DFT results

1. ordered Mg0.75Hg0.25Te [#215], [001] axis strained uniaxially by -1.5%: DFT-HSE06 (remark: without LO-TO splitting) highest-frequency Γ mode without LO–TO splitting 269 cm^-1
2. tetragonal KNbO3: DFT-r2SCAN (remark: without LO-TO splitting) highest-frequency Γ mode without LO–TO splitting 618 cm^-1; vs lab value: KNbO3 (orthorhombic perovskite, Amm2): highest zone-centre phonon = 600 cm⁻¹ (ceramic, 300 K, Raman)
3. LaY2HfO [P4/mmm]: DFT-PBEsol (remark: without LO-TO splitting) highest-frequency Γ mode without LO–TO splitting 363 cm^-1
4. La2Ti2O7 [#12]: MACE-MPA-0+D3(BJ) (machine-learned potential) (remark: without LO-TO splitting) highest-frequency Γ mode without LO–TO splitting 798 cm^-1
5. Rb4AuI3 [Cmmm], at 6 GPa: r²SCAN+D4 (remark: without LO-TO splitting) highest-frequency Γ mode without LO–TO splitting 155 cm^-1
6. Zn3AgCu2 [#123]: DFT-HSE06 (remark: doubtful: it relaxed to a cell whose proportions differ from the given one's by over 8%; without LO-TO splitting) highest-frequency Γ mode without LO–TO splitting 189 cm^-1
7. InAlP2 [P3m1], +1.5% biaxial strain in the (0001) plane: DFT-r2SCAN (remark: without LO-TO splitting) highest-frequency Γ mode without LO–TO splitting 412 cm^-1
8. RbKNa2Se2 [#99]: DFT-r2SCAN (remark: without LO-TO splitting) highest-frequency Γ mode without LO–TO splitting 205 cm^-1
9. Mg2H2O3 [#164], -3% strain along [11-20], no Poisson relaxation: r²SCAN+D3(BJ) (remark: without LO-TO splitting) highest-frequency Γ mode without LO–TO splitting 3899 cm^-1
10. Hf5Ni3 [#123]: PET-OMat-S (machine-learned potential) (remark: without LO-TO splitting) highest-frequency Γ mode without LO–TO splitting 152 cm^-1
11. Ba4PoTe3 [Pm-3m], +0.8% biaxial strain in the (001) plane: DFT-r2SCAN (remark: without LO-TO splitting) highest-frequency Γ mode without LO–TO splitting 98 cm^-1
12. FeCo5 [#189]: DFT-r2SCAN (remark: without LO-TO splitting) highest-frequency Γ mode without LO–TO splitting 249 cm^-1
13. fluorite-type PtSn2, +2% isotropic strain within the (111) plane: optB86b-vdW (remark: without LO-TO splitting) highest-frequency Γ mode without LO–TO splitting 139 cm^-1
14. HfIn2Ga [#119]: DFT-r2SCAN (remark: without LO-TO splitting) highest-frequency Γ mode without LO–TO splitting 176 cm^-1
15. Sr4Ta2O9 [#176]: DFT-r2SCAN (remark: without LO-TO splitting) highest-frequency Γ mode without LO–TO splitting 815 cm^-1
16. PtAuGa [#194]: MACE-MPA-0 (machine-learned potential) (remark: without LO-TO splitting) highest-frequency Γ mode without LO–TO splitting 182 cm^-1
17. NbCoGa2 [#123]: DFT-PBEsol (remark: without LO-TO splitting) highest-frequency Γ mode without LO–TO splitting 254 cm^-1
18. HfTa2WO10 [P4mm], +1.8% shear strain between [110] and [001]: DFT-HSE06 (remark: without LO-TO splitting) highest-frequency Γ mode without LO–TO splitting 1048 cm^-1
19. Hf3TiBi2P2 [#156]: DFT-r2SCAN (remark: without LO-TO splitting) highest-frequency Γ mode without LO–TO splitting 377 cm^-1
20. Pb3ZnSnTe5 [R3m]: PET-OMAD-S (machine-learned potential) (remark: without LO-TO splitting) highest-frequency Γ mode without LO–TO splitting 136 cm^-1
21. Be2Mg2SeTe3 [R3m]: PET-OMat-S (machine-learned potential) (remark: without LO-TO splitting) highest-frequency Γ mode without LO–TO splitting 509 cm^-1
22. LaAg2GeSi [#107]: HISS (remark: without LO-TO splitting) highest-frequency Γ mode without LO–TO splitting 369 cm^-1
23. Sc2ZnGeO6 [#146], +3.6% [11-20]/[1-100] shear strain: DFT-r2SCAN (remark: without LO-TO splitting) highest-frequency Γ mode without LO–TO splitting 672 cm^-1
24. BaZn2SiGe [Imm2]: DFT-PBEsol (remark: without LO-TO splitting) highest-frequency Γ mode without LO–TO splitting 258 cm^-1